Calculated properties

ordered WSe0.25Te1.75 in Pm, biaxially strained by -1.5% in the (001) plane / LDA / calculated Eg: 0.00 eV
Sr2MnVO6 in P4/mmm / GGA-PBE / average volume per atom: 11.5 Å³ per atom
MnPtSb in P42/mmc / PET-OMat-S (machine-learned potential) / average volume per atom: 20.6 Å³ per atom [experiment: MnPtSb (F-43m): volume 19.86 Å³/atom (diffraction)]
ReO3-type tungsten trioxide, uniaxial [001] strain of +1.6%, laterally clamped / WC / lowest zone-centre optic mode frequency (negative when imaginary): -328.7 1/cm
NaSn2As2 in R-3m, -1.2% strain applied along the [1-100] axis / PW91 / mean density of states in a window of roughly ±0.2 eV centred on EF: 0.328 states/eV per atom / E_strain: 0.645 meV per atom / uniaxial stress (tension positive): -0.677 GPa
NaBiZr2O6 in R3, biaxially strained by +2% in the (10-10) plane / HSE06@PBE / calculated lowest direct band-gap energy E_dir: 4.748 eV
CrP in F-43m / GGA-PBE / formation energy from the elements: 0.05 eV per atom [experiment: CrP (Pnma): formation enthalpy -106.7 kJ/mol (298 K, relative to red phosphorus)]
MnFeCo in I4mm / vdW-DF-cx / mean density of states in a window of roughly ±0.4 eV centred on EF: 1.448 states/eV per atom / largest atomic spin magnetic moment: 1.703 μB
Mo3SiC4 in P-43m / optB86b-vdW / average volume per atom: 12.2 Å³ per atom
Sr2TiSnO6 in Pmm2, external pressure of 5 GPa / r2SCAN+D3(BJ)-ATM (remark: doubtful) / effective mass of electrons: 0.84 m0
Pd2GeIn in C222, external pressure of 10 GPa / r²SCAN / average volume per atom: 16.1 Å³ per atom
face-centered cubic cobalt / r²SCAN / average volume per atom: 10.9 Å³ per atom [experiment: volume 11.17 Å³/atom (diffraction)]
LiZr2NiIn in Cmmm / GGA-PBE / cell parameter a: 10.13 Å / lattice constant b: 10.43 Å / lattice parameter c: 3.505 Å / theoretical density: 6.512 g/cm3 / average nearest-neighbour interatomic distance: 2.639 Å
ZrNbSi4 in F222 / PET-OMat-S (machine-learned potential) (remark: without LO-TO splitting) / maximum zone-center phonon frequency (no LO-TO splitting): 392 1/cm
Pb3SnS2Te2 in P4/mmm / PET-OMat-S (machine-learned potential) / formation energy from the elements: -0.36 eV per atom
KNaHI in P4mm / HSE06@PBE / calculated lowest direct band-gap energy E_dir: 4.699 eV